Simulation summary

| Formula | Space group | System | Method | Remark | Result | experiment |
|---|---|---|---|---|---|---|
| Cu1 W1 | P6$_3$/mmc | - | GGA-PBEsol | - | resistivity times mean free path, ρλ (in the basal plane) 9.150 10⁻¹⁶ Ω m²; resistivity times mean free path, ρλ (along c) 6.656 10⁻¹⁶ Ω m² | - |
| Ba2 La1 O6 Ta1 | C2/m | -2% biaxial strain in the (001) plane | evGW0@r²SCAN | - | computed band gap 5.28 eV | - |
| Hf$_2$CSn MAX phase | P6$_3$/mmc | - | r²SCAN | - | computed band gap 0.00 eV | - |
| Cu1 Sc1 Se2 | R-3m | - | optPBE-vdW | without LO-TO splitting | highest zone-center phonon 306 cm-1 | - |
| As1 In3 P2 | I-4m2 | - | r²SCAN | - | formation energy -0.37 eV/atom | - |
| In2 S3 | C2/m | on the lattice of Sn2S3 | DFT-LDA | - | lowest optical phonon at the zone centre (negative if imaginary) -93.55 cm⁻¹ | - |
| Mg5 Se3 Te2 | Imm2 | - | PET-MAD-S 1.6 (machine-learned potential) | - | volume 29.1 Å³/atom | - |
| In2SnSi3O11 | P1 | - | r²SCAN+D3(BJ) | without LO-TO splitting | highest zone-center phonon 1116 cm-1 | - |
| SnSi7 | Cm | +1.6% biaxial strain in the (001) plane, other dimensions held | r²SCAN | - | lowest optical phonon at the zone centre (negative if imaginary) 81.73 cm⁻¹ | - |
| Ba2OS | R-3m | - | GGA-PBEsol | - | computed smallest direct gap 1.952 eV | - |
| Au2 Nb3 Ta5 | Amm2 | - | PET-OMat-S (machine-learned potential) | - | formation energy -0.06 eV/atom | - |
| Al2 Ga2 P1 Sb3 | Cm | - | HSE | - | computed smallest direct gap 1.071 eV; hole mass (harmonic mean over directions) 0.173 m_e | - |
| Nb1 Sb1 Zr1 | I4/mmm | - | DFT-LDA | - | computed band gap 0.00 eV | - |
| Li2 Na1 O9 Ta3 | P-3m1 | - | GGA-PBEsol | - | lowest optical phonon at the zone centre (negative if imaginary) -118.2 cm⁻¹; mean electronic relative permittivity 5.106; long-wavelength refractive index (mean over directions) 2.260; birefringence (extraordinary less ordinary index) -0.011 | - |
| Al1 Ba2 Br1 O3 | P4/nmm | - | MACE-MPA-0+D3(BJ) (machine-learned potential) | - | lowest optical phonon at the zone centre (negative if imaginary) 35.85 cm⁻¹ | - |
| F1 I3 K2 V1 | Immm | - | PET-OMat-S (machine-learned potential) | - | lowest optical phonon at the zone centre (negative if imaginary) 31.44 cm⁻¹ | - |
| Ge5 Si1 | P6$_3$mc | - | r²SCAN | - | formation energy 0.02 eV/atom | - |
| hcp Ru | P63/mmc | - | M06-SX | - | computed band gap 0.00 eV | band gap 0 eV (a metal, no gap) |
| Cu1 Ni1 Ru1 Ta1 | Pmmm | -2.4% biaxial strain in the (001) plane, other dimensions held | HISS | - | computed band gap 0.00 eV | - |
| Ta3Nb3Pt2 | Pmm2 | - | r²SCAN+D3(BJ)-ATM | - | formation energy -0.46 eV/atom | - |
| Te | P3121 | +0.5% uniaxial strain along [0001] | GGA-PBEsol | doubtful: it relaxed to a cell whose proportions differ from the given one's by over 8% | energy relative to the unstrained cell 0.134 meV/atom; uniaxial stress, positive in tension 0.277 GPa | - |
| Bi2 S6 Sr1 | P-31m | +2% uniaxial strain along [1-100] | SevenNet-l3i5 (machine-learned potential) | without LO-TO splitting | highest zone-center phonon 263 cm-1 | - |
| RbK4CuO2Te | P4/mmm | - | r²SCAN | - | static dielectric constant 7.0 | - |
| Ag1 As2 Ba2 Ni1 | P-6m2 | - | r²SCAN | doubtful | Drude plasma energy (mean over directions) 2.934 eV; Drude plasma energy (along c) 0.197 eV | - |